DFT results

At the PBEsol level, Ba<sub>3</sub>MgO in Pm-3m, No. 221 (+2% (001) biaxial strain) shows a lowest zone-centre optic mode frequency (negative when imaginary) of -51.68 cm-1.
At the rVV10 level, Sn2GeSe6 in R-3 shows a Voigt–Reuss–Hill shear modulus of 15.01 GPa, a Young's modulus E in the Hill approximation of 39.44 GPa, a single-crystal elastic constant C11 of 93.14 GPa, a single-crystal elastic constant C12 of 31.26 GPa, a single-crystal elastic constant C13 of 23.13 GPa and a single-crystal elastic constant C33 of 30.44 GPa.
At the PBEsol level, Ba<sub>2</sub>CdIn in Fm-3m, No. 225 shows an electronic density of states near the Fermi level (within about 0.2 eV) of 0.742 states/eV per atom and a ⟨v<sub>F</sub>⟩ of 4.865 10⁵ m/s.
At the PBEsol level, Cs<sub>4</sub>Rb<sub>2</sub>PAs in P-6m2, No. 187 shows an electronic density of states near the Fermi level (within about 0.2 eV) of 0.329 states/eV per atom.
At the HSE12s level, LiAuTe in P6<sub>3</sub>mc, No. 186 shows a cell volume per atom of 22 Å³ per atom.
According to r2SCAN, MoPt in Pmma, No. 51 (-0.8% (010) biaxial strain) has an electronic density of states near the Fermi level (within about 0.2 eV) of 0.677 states/eV per atom, a ⟨v<sub>F</sub>⟩ of 3.899 10⁵ m/s, an energy relative to the unstrained structure of 4.005 meV/atom and an average in-plane stress (σ<sub>xx</sub> + σ<sub>yy</sub>)/2 (tensile > 0) of -5.139 GPa.
According to mBEEF, NbPt2Ag in P4/mmm has an electronic density of states near the Fermi level (within about 0.2 eV) of 0.608 states/eV per atom and a ⟨v<sub>F</sub>⟩ of 4.304 10⁵ m/s.
At the HSE06 level, Ca<sub>3</sub>MnCuO<sub>5</sub> in Imm2, No. 44 shows a heat of formation of -2.2 eV per atom.
At the MACE-MPA-0 (machine-learned potential) level, Hf5Cu in P4/mmm (remark: without LO-TO splitting) shows a top zone-centre optical mode of 126 cm-1.
At the r2SCAN level, AuGaSe<sub>2</sub> in P4<sub>2</sub>/m, No. 84 shows a lowest zone-centre optic mode frequency (negative when imaginary) of 43.75 cm-1.
At the SevenNet-0 (machine-learned potential) level, CoPd5 in P-62m shows a compression modulus of 172 GPa.
Experimentally, MgGa2Se4 (R-3m) has a band gap of 2.2 eV (290 K, optical absorption). At the LDA level, MgGa<sub>2</sub>Se<sub>4</sub> in R-3m, No. 166 (remark: doubtful: the gap is so narrow that the bands may be crossed or inverted) shows a theoretical minimum vertical band gap of 0.141 eV.